Computed values

| Compound | Space group | System | expt. | Functional | Remark | Result |
|---|---|---|---|---|---|---|
| CH3F2NOS | P-1 | at 1 GPa | - | r2SCAN+D3(BJ) | - | maximum distance from O to its first-shell neighbors 1.415 Å; volumetric strain -7.410 % |
| LaScAl₂O₆ | P4/mmm, No. 123 | +0.75% shear strain between [100] and [001] | - | DFT (r2SCAN) | - | hole eff. mass (directional harmonic avg.) 0.788 mₑ; elastic strain energy 0.260 meV atom⁻¹; shear stress τ 1.082 GPa |
| W2Ga3 | P-1 | - | - | DFT (r2SCAN) | - | formation energy from the elements 0.16 eV atom⁻¹ |
| VMo₃B₄ | Cmc2₁, No. 36 | Cmc21 order with 40% unlike pairs | - | PET-OMAD-S (machine-learned potential) | - | formation energy from the elements -0.65 eV atom⁻¹ |
| Sn₃Si₃C₄Ge₂ | Cm, No. 8 | -1.6% biaxial strain in the (001) plane | - | DFT (r2SCAN) | - | electronic DOS in a window of about ±0.4 eV centered on the Fermi energy 0.128 states/eV per atom; elastic strain energy 6.654 meV atom⁻¹; ⟨σ∥⟩ (tension positive) -3.734 GPa |
| SrNbSe3 | Pm-3m | - | - | TM | - | electronic DOS in a window of about ±0.2 eV centered on the Fermi energy 0.352 states/eV per atom |
| Zn₂Ga₃AlO₈ | R3̄m, No. 166 | - | - | DFT (PBEsol) | - | average electron effective mass 0.26 mₑ |
| TaTiPt2 | P4/mmm | - | - | PET-OMat-S (machine-learned potential) | - | cell volume per atom 16.5 A^3/atom |
| LaInSeTe | R3m | - | - | BLYP | - | cell volume per atom 38.3 A^3/atom |
| double perovskite strontium aluminum niobate | - | - | - | hybrid DFT (HSE06) | - | average electron effective mass 0.87 mₑ |
| TaNb3Au8 | Immm | - | - | DFT (PBEsol) | - | cell volume per atom 16.8 A^3/atom |
| CaCoGe | P4/nmm | - | - | WC | - | electronic DOS in a window of about ±0.2 eV centered on the Fermi energy 0.801 states/eV per atom |
| Ge₇S₂SeTe₄ | R3m, No. 160 | - | - | vdW-DF-C09 | - | theoretical Eg^dir 0.653 eV |
| D019 Fe3Ga | P63/mmc | - | Fe3Ga (Pm-3m): volume = 12.67 Å³/atom (diffraction) | DFT (PBEsol) | - | cell volume per atom 11.6 A^3/atom |
| La₃POS₂ | C2/m, No. 12 | - | - | DFT (r2SCAN) | - | cell volume per atom 27.3 A^3/atom |
| beta-tellurium(VI) oxide | - | +2.25% shear strain between [1-100] and [11-20] | - | hybrid DFT (HSE06) | - | average nearest-neighbor distance ⟨dNN⟩ 1.902 Å; smallest first-neighbour distance of oxygen 1.896 Å; maximum distance from O to its first-shell neighbors 1.914 Å |
| KLiCd₃O₄ | Cm, No. 8 | - | - | PBEsol+D3 | - | theoretical Eg^dir 0.725 eV |
| CsS₃ | P1̄, No. 2 | - | - | vdW-DF2 | - | average electron effective mass 2.60 mₑ |
| Ge4Zn2O4Br3Cl | P1 | at 4 GPa | - | r2SCAN+rVV10 | - | cell parameter a 5.954 Å; b-axis lattice constant 6.335 Å; c-axis length 6.925 Å; mass per unit volume 5.385 g/cc; average nearest-neighbor distance ⟨dNN⟩ 2.136 Å; smallest first-neighbour distance of chlorine 2.434 Å |
| Sn₂C₉Si₅ | R3m, No. 160 | - | - | GFN1-xTB (tight binding) | doubtful: it relaxed to a cell whose proportions differ from the given one's by over 8% | electronic DOS in a window of about ±0.4 eV centered on the Fermi energy 0.202 states/eV per atom |
| copper(II) metavanadate | Amm2, No. 38 | - | - | MACE-MPA-0+D3(BJ) (machine-learned potential) | - | cell volume per atom 14.9 A^3/atom |
| Ba₂SrMoO₆ | Fm3̄m, No. 225 | - | - | MS-PBEl | - | formation energy from the elements -2.56 eV atom⁻¹ |
| PbMg₅Se₆ | C2/m, No. 12 | - | - | MACE-MPA-0 (machine-learned potential) | - | minimum optical phonon frequency ω_min at the Γ point (imaginary modes negative) 62.56 cm-1 |
| SnMoS₂Se₂ | P3̄m1, No. 164 | - | - | rev-vdW-DF2 | - | cell volume per atom 21.5 A^3/atom |